Computed values

We ran DFT-r2SCAN on the (1 3 1) surface of vanadium carbide (V3C) (Cmcm, #63) and found that its workfunction is 3.8 eV. We ran the study of a defect (r2SCAN, along one configuration coordinate) on Al on Ti's site in BaSr3Ti4O12 (I4mm) and found that its total Huang-Rhys (HR) factor of the defect centre is 16.6 and its room-temperature spectral width of the acceptor emission is 0.638 eV. We ran r2SCAN+rVV10, against HSE06's band edges on the point defect Fe_i in cesium indium antimonide (Cs2In2Sb3) (P2_1/c, #14) and found that its donor transition level below the conduction band minimum is 1.16 eV, its acceptor charge transition level referenced to the VBM is 1.06 eV and its depth of the deepest CTL from the closest band edge is 0.41 eV. When the CaFe2O4-type NaTi2O4(0 0 1) surface (slab: large) is calculated with learned potential, on a structure that it relaxed and DFT didn't, the hydrogen adsorption energy predicted by a machine-learning interatomic potential on a structure optimised by the potential rather than by DFT is 0.541 eV. We ran DFT-r2SCAN on yttrium nickel phosphide (YNi4P2) (P4_2/mnm, #136) and found that its total magnetic moment per atom is 0.0 Bohr magnetons per atom. We ran DFT-HSE06 on BaSeF (Cmce) and found that its theoretical band gap is 2.0 eV. When the (3 1 -1) surface of zirconium aluminum sulfide (Zr4Al2S) (C2/m, #12) is calculated with DFT-r2SCAN, the molecular H2 adsorption energy (DFT, r2SCAN) is -0.33 eV. When the point defect Fe_i in dicalcium stannate (Ca2SnO4) (Pbam, #55) is calculated with DFT-r2SCAN, the ΔV on adding one Fe atom is 15.8 Å^3 and the net spin moment change of the simulation cell after inserting one iron atom is 4 Bohr magnetons. We ran r2SCAN, against HSE06's band edges on the point defect B_C in 6H-carborundum (P6_3mc, #186) and found that its donor transition level below the conduction band minimum is 2.55 eV and its acceptor charge transition level referenced to the VBM is 1.07 eV. When chalcopyrite copper aluminium ditelluride is calculated with r2SCAN+rVV10, the volume per atom is 27 A^3/atom. We ran r2SCAN+rVV10 on LaSb3Te6 (P2_1/m, #11) and found that its enthalpy of formation is -0.5 eV per atom. When lanthanum yttrium oxide (La3YO6) (Ia-3, #206) is calculated with DFT-HSE06, the theoretical minimum direct band gap is 4.80 eV, the D_calc is 5.74 g cm⁻³ and the signed distance to the hull of all other phases (positive above) is 21 meV atom⁻¹. We ran DFT-r2SCAN on intermetallic MgNiAl4 (Pmma, #51) and found that its modulus of rigidity (G) is 59 GPa and its elastic modulus is 146 GPa. We ran r2SCAN, for its lowest face on intermetallic Ta5W4 (I4/mmm, #139) and found that its surface energy γ is 2.92 J/m2 and its workfunction ϕ is 4.87 eV. When platinum gallium arsenide (PtGa26As27) (F-43m, #216) is calculated with DFT-r2SCAN, the D_calc is 5.45 g cm⁻³, the signed distance to the hull of all other phases (positive above) is 39 meV atom⁻¹, the energy of cohesion is 3.33 eV per atom and the N(E_F) is 0.12 per eV per atom. When the (11-21) surface of TaReSi (P-62m) is calculated with DFT-r2SCAN, the surface energy σ is 2.1 J/m2. We ran r2SCAN+U on the (100) surface of Ni4TiGeO8 (F-43m) and found that its H adsorption energy at an anion site is -0.20 eV. We ran DFT-r2SCAN on bismuth cobalt niobium oxide (Bi3CoNb12O36) (P1, #1) and found that its modulus of rigidity (G) is 51 GPa and its elastic modulus is 114 GPa. When intermetallic Mo4Al (I4/m, #87) is calculated with DFT-r2SCAN, the volume per atom is 15 A^3/atom. When BaV3O6 (Immm) is calculated with DFT-r2SCAN, the enthalpy of formation is -2.6 eV per atom. We ran DFT-r2SCAN on thallium strontium magnesium oxide (TlSr7Mg16O24) (Fmmm, #69) and found that its modulus of rigidity (G) is 72 GPa and its elastic modulus is 180 GPa. We ran DFT-HSE06 on ZrTe7S8O32 (P1, #1) and found that its total magnetic moment per atom is 0.0 Bohr magnetons per atom. We ran DFT-r2SCAN on europium indium nitride (Eu3InN) (Pm-3m, #221) and found that its volume per atom is 26 A^3/atom. We ran DFT-HSE06 on silver copper indium selenide (AgCuIn2Se4) (I-4, #82) and found that its theoretical band gap is 0.8 eV. Experiment gives AgCuIn2Se4 (alloy, I-42d) a band gap of 1.09 eV (film, 300 K, optical transmission).